Calculated properties

ScZnAlO4 (R3m), +1.5% biaxial strain in the (0001) plane by PET-OMat-S (machine-learned potential) -> average volume per atom 11.3 A^3/atom
SnSiGeO6 (#1), -1.5% biaxial strain in the (001) plane by rigid-ion Morse (force field) -> strain energy per atom 1.173 meV/atom, average in-plane stress (tensile positive) -0.777 GPa
PbSi5C4Ge2 (#146) by HSE06@PBE -> theoretical E_g 0.75 eV
ordered PbSe0.125Te0.875 (#12), -1.6% uniaxial strain along [010] by DFT (PBE) -> longest Pb–neighbour distance in the first coordination sphere 3.306 Å, average strain perpendicular to the loading direction 0.503 %
Al3NSb2 (P3m1), -2.4% biaxial strain in the (0001) plane by MACE-MPA-0 (machine-learned potential) (remark: doubtful: it relaxed to a cell whose proportions differ from the given one's by over 8%) -> average volume per atom 21.2 A^3/atom
Mg2Bi (I4/mmm) by SevenNet-l3i5 (machine-learned potential) -> formation energy from the elements -0.03 eV atom⁻¹
carbon (C) (#206), -1.2% biaxial strain in the (110) plane by SevenNet-l3i5+D3(BJ) (machine-learned potential) -> strain energy per atom 3.988 meV/atom, average in-plane stress (tensile positive) -9.707 GPa
InF3 (Pm-3m), -3% biaxial strain in the (110) plane by DFT (LDA) -> electron effective mass m* 0.41 m_e
TaNb2P3 (#8), -4.5% uniaxial strain along [010], other dimensions held by MACE-MPA-0+D3(BJ) (machine-learned potential) -> strain energy per atom 49.31 meV/atom, σ (uniaxial, tension positive) -24.67 GPa
CdHgSTe (Pmm2), +0.5% biaxial strain in the (001) plane by Stillinger-Weber (force field) -> strain energy per atom 0.270 meV/atom, average in-plane stress (tensile positive) 0.298 GPa
VTiCN (#123), +2% uniaxial strain along [001] by GFN1-xTB (tight binding) -> average volume per atom 8.9 A^3/atom
Mn2FeMoO6 (#1) by PBE+U -> formation energy from the elements -1.93 eV atom⁻¹
HfMoN2 (P-3m1) by r2SCAN+rVV10 -> average volume per atom 10.8 A^3/atom
Sb2Si3O9 (P63/m) by MACE-MPA-0+D3(BJ) (machine-learned potential) -> average volume per atom 13.8 A^3/atom
ordered Zn0.75Hg0.25Se0.25S0.25Te0.5 (#156), on the lattice of Cd3HgSeSTe2 by WC -> theoretical E_g 0.00 eV
CuGaSeTe (#164) by PBE+D3(BJ) -> crystal density 5.713 g/cm³, average distance from each atom to its closest neighbor 2.441 Å, a-axis lattice constant 3.893 Å, cell length c 15.05 Å, average nearest-neighbor distance at the 4-coordinate Cu site 2.451 Å
Ge7C (P3m1) by DFT (PBEsol) (remark: doubtful: the k-mesh, or the interpolation on it, may be too coarse) -> electronic density of states near the Fermi level (within about 0.2 eV) 0.112 states/eV per atom
PdPtMn2 (#216) by AM05 (remark: not the ground state) -> net spin moment 1.96 μB per atom
BaSb2 (#11), -1.2% uniaxial strain along [001] by DFT (PBEsol) -> longest Sb–neighbour distance in the first coordination sphere 2.946 Å, average strain perpendicular to the loading direction 0.352 %
MnFePt2 (I-4m2), -0.5% uniaxial strain along [001] by LDA (VWN) -> electronic density of states near the Fermi level (within about 0.2 eV) 0.810 states/eV per atom, mean Fermi velocity ⟨v_F⟩ 2.873 10⁵ m/s, spin polarisation near the Fermi level 56.65 %, largest atomic spin magnetic moment 3.362 μ_B
HfPtSi (F-43m), at 16 GPa by DFT (PBE) -> average volume per atom 17.5 A^3/atom [measured: HfPtSi (Pnma) at ambient pressure: volume = 15.91 Å³/atom (diffraction)]
TaNbO4 (Pmmm), -0.5% uniaxial strain along [010] by DFT (r2SCAN) -> a-axis lattice constant 2.890 Å, lattice constant b 6.967 Å, cell length c 7.005 Å, crystal density 7.956 g/cm³, average distance from each atom to its closest neighbor 2.002 Å, shortest Nb nearest-neighbour distance 1.992 Å
fluorite-type cobalt disilicide (#225), +0.8% biaxial strain in the (110) plane by GFN1-xTB (tight binding) -> strain energy per atom 1.190 meV/atom, average in-plane stress (tensile positive) 1.558 GPa
WNbTe4, freestanding sheet by DFT (LDA) -> electronic density of states near the Fermi level (within about 0.2 eV) 0.382 states/eV per atom
HfNF (F-43m) by PET-MAD-S 1.6+D3(BJ) (machine-learned potential) -> B_0 234 GPa
ordered Sn0.2Si0.3Ge0.5 (#160) by DFT (r2SCAN) (remark: doubtful: it includes the strain energy of another functional's geometry) -> formation energy from the elements 0.08 eV atom⁻¹
CoPtSi2 (#26), +2.25% biaxial strain in the (001) plane, other dimensions held by MACE-MPA-0 (machine-learned potential) -> strain energy per atom 16.25 meV/atom, average in-plane stress (tensile positive) 8.085 GPa
FeCoPdCu (Pmmm), +1.5% biaxial strain in the (001) plane by LAK -> electronic density of states near the Fermi level (within about 0.2 eV) 0.508 states/eV per atom, mean Fermi velocity ⟨v_F⟩ 4.175 10⁵ m/s, spin polarisation near the Fermi level -59.61 %, largest atomic spin magnetic moment 3.270 μ_B
ordered PtS0.75SeTe0.25 (#6), +2% biaxial strain in the (001) plane by GLLB-SC -> theoretical minimum direct band gap 0.725 eV
NbWC (#156), -0.5% uniaxial strain along [11-20] by vdW-DF-C09 -> electronic density of states near the Fermi level (within about 0.2 eV) 0.366 states/eV per atom, mean Fermi velocity ⟨v_F⟩ 6.296 10⁵ m/s, strain energy per atom 0.462 meV/atom, σ (uniaxial, tension positive) -2.154 GPa
LaSc2AlO6 (#31) by DFT (r2SCAN) -> formation energy from the elements -3.53 eV atom⁻¹
ordered Cs3OBr0.5I0.5 (#123) by SevenNet-0 (machine-learned potential) -> average volume per atom 40.7 A^3/atom